First-principles data

Compound  Space group  Case  lab value  Theory  Remark  Result
CrW3Sb8  P422  -  -  DFT (LDA)  not the ground state  DOS within ~0.4 eV of EF 0.742 states/eV per atom; DOS spin polarization near EF 2.19 %; max. atomic spin moment ms 2.437 μB
MnB₂  Cmmm, orthorhombic  -  MnB2 (P6/mmm): ordered moment 2.6 μB (powder, for Mn, neutron diffraction)  HISS  not the ground state; doubtful: it relaxed to a cell whose proportions differ from the given one's by over 8%  DOS within ~0.4 eV of EF 0.185 states/eV per atom; DOS spin polarization near EF 18.40 %; max. atomic spin moment ms 4.153 μB
Zr6ScGa2O3  C2/m  -  -  HISS  -  DOS within ~0.4 eV of EF 0.393 states/eV per atom
Ga5AlAs4N2  P3m1  -  -  HLE17  -  DOS within ~0.4 eV of EF 0.081 states/eV per atom
TaVGe₄  P1̄, triclinic  -  -  r2SCAN+SOC  -  DOS within ~0.4 eV of EF 0.358 states/eV per atom
CoCeSiGe₂  I4mm, tetragonal  -  -  hybrid DFT (HSE06)  -  DOS within ~0.4 eV of EF 0.528 states/eV per atom; enthalpy of mixing ΔH_mix from the I4mm end members CeCoGe₃ and CeCoSi₃ 20.87 meV per atom
PtMn  P4/mmm, tetragonal  -  ordered moment 4.3 μB (for Mn, atomically ordered)  DFT (r2SCAN)  -  DOS within ~0.4 eV of EF 0.338 states/eV per atom; max. atomic spin moment ms 4.109 μB
HfCrAs₂  P3̄m1, trigonal  +1% biaxial strain parallel to (0001)  -  DFT-PBEsol  -  DOS within ~0.4 eV of EF 0.486 states/eV per atom; ω_max(Γ) of the simulation cell 261.6 cm-1; max. atomic spin moment ms 2.566 μB; elastic strain energy 1.836 meV per atom; mean biaxial stress (tension positive) 1.592 GPa
BaCaV2Ni2Sb4  C222  -  -  DFT-PBEsol  -  DOS within ~0.4 eV of EF 0.678 states/eV per atom; DOS spin polarization near EF 32.50 %; Voigt–Reuss–Hill shear modulus 19.86 GPa; Hill Young's modulus EH 53.47 GPa; ω_max(Γ) of the simulation cell 280.8 cm-1; max. atomic spin moment ms 1.353 μB
Ga₂ZnPdLa  F222, orthorhombic  -  -  HISS+SOC  -  DOS within ~0.4 eV of EF 0.466 states/eV per atom
Mo₄SiGe  I422, tetragonal  -  -  DFT (r2SCAN)  -  DOS within ~0.4 eV of EF 0.746 states/eV per atom; ω_max(Γ) of the simulation cell 429.8 cm-1; enthalpy of mixing ΔH_mix from the I4/mcm end members Mo₂Si and Mo₂Ge 14.06 meV per atom
TiNbZrN₃  P6₃22, hexagonal  -  -  hybrid DFT (HSE06)  -  DOS within ~0.4 eV of EF 0.415 states/eV per atom
FeMnNb₄Ta₄  Cmmm, orthorhombic  -  -  DFT (r2SCAN)  -  DOS within ~0.4 eV of EF 0.765 states/eV per atom; ω_max(Γ) of the simulation cell 263.3 cm-1
Au₄SrCa  C2/m, monoclinic  -  -  hybrid DFT (HSE06)  -  DOS within ~0.4 eV of EF 0.283 states/eV per atom
Nb2RuAl3  P63/mmc  -  -  hybrid DFT (HSE06)  -  DOS within ~0.4 eV of EF 0.504 states/eV per atom
CrNb₅  Cmmm, orthorhombic  -  -  hybrid DFT (HSE06)  -  DOS within ~0.4 eV of EF 0.956 states/eV per atom; ω_max(Γ) of the simulation cell 258.7 cm-1
Ga₂V₅ZrN₂  Amm2, orthorhombic  -  -  DFT-PBEsol  -  DOS within ~0.4 eV of EF 0.790 states/eV per atom; Voigt–Reuss–Hill shear modulus 86.60 GPa; Hill Young's modulus EH 224.1 GPa; ω_max(Γ) of the simulation cell 631.2 cm-1; enthalpy of mixing ΔH_mix from the Cmcm end members Zr₃GaN and V₃GaN 49.30 meV per atom; VRH Poisson's ratio 0.294
9R-RuBaO₃  R3̄m, rhombohedral  uniaxial strain ε = -1.6% along [0001]  -  WC  -  DOS within ~0.4 eV of EF 0.606 states/eV per atom
CrTiSi₄C₆  Pmm2, orthorhombic  -  -  TPSS  -  DOS within ~0.4 eV of EF 0.190 states/eV per atom; DOS spin polarization near EF 51.65 %; max. atomic spin moment ms 1.808 μB
Lu3Ni2O6  I4/mmm  -  -  DFT (r2SCAN)  -  DOS within ~0.4 eV of EF 0.161 states/eV per atom; elastic stiffness c11 383.1 GPa; elastic stiffness c12 183.6 GPa; elastic stiffness c13 61.75 GPa; elastic stiffness c33 287.6 GPa; elastic stiffness c44 -6.32 GPa
Ag₂Au₄YLa₅  I4mm, tetragonal  -  -  DFT (r2SCAN)  -  DOS within ~0.4 eV of EF 0.844 states/eV per atom
AlCo₂Si  Immm, orthorhombic  -  -  TM  -  DOS within ~0.4 eV of EF 0.312 states/eV per atom; DOS spin polarization near EF 55.80 %; max. atomic spin moment ms 0.647 μB
HgSnMgPbTe₄  P2/m, monoclinic  -  -  hybrid DFT (HSE06)  -  DOS within ~0.4 eV of EF 0.237 states/eV per atom
Sn₃PtBa  I4mm, tetragonal  -  -  mBEEF  -  DOS within ~0.4 eV of EF 0.327 states/eV per atom
GaAl₂Zr₆N₃  C2/m, monoclinic  -  -  hybrid DFT (HSE06)  -  DOS within ~0.4 eV of EF 0.298 states/eV per atom; Voigt–Reuss–Hill shear modulus 91.46 GPa; Hill Young's modulus EH 228.3 GPa; ω_max(Γ) of the simulation cell 532.5 cm-1; enthalpy of mixing ΔH_mix from the R3̄m end members Zr₂GaN and Zr₂AlN 2.603 meV per atom; VRH Poisson's ratio 0.248
Hf2TiIr9  P-3m1  -  -  rSCAN  -  DOS within ~0.4 eV of EF 0.681 states/eV per atom
La2CuAuZn4Ge2  Amm2  -  -  AM05  -  DOS within ~0.4 eV of EF 0.394 states/eV per atom
PdTe₅  P1̄, triclinic  -  -  DFT (r2SCAN)  -  DOS within ~0.4 eV of EF 0.437 states/eV per atom; ω_max(Γ) of the simulation cell 167.4 cm-1
Rh₅Zr  P2/m, monoclinic  -  -  DFT (LDA)  -  DOS within ~0.4 eV of EF 1.124 states/eV per atom
Ga₃NiHf₂  R3̄m, rhombohedral  -  -  DFT (r2SCAN)  -  DOS within ~0.4 eV of EF 0.661 states/eV per atom
V₃ScO₆  R3, rhombohedral  -  -  DFT-PBEsol  -  DOS within ~0.4 eV of EF 0.639 states/eV per atom; DOS spin polarization near EF 79.09 %; Voigt–Reuss–Hill shear modulus 70.44 GPa; Hill Young's modulus EH 191.4 GPa; ω_max(Γ) of the simulation cell 568.1 cm-1; max. atomic spin moment ms 1.602 μB
AuAgPt₂Zr₈  I4/mmm, tetragonal  -  -  DFT (r2SCAN)  -  DOS within ~0.4 eV of EF 0.593 states/eV per atom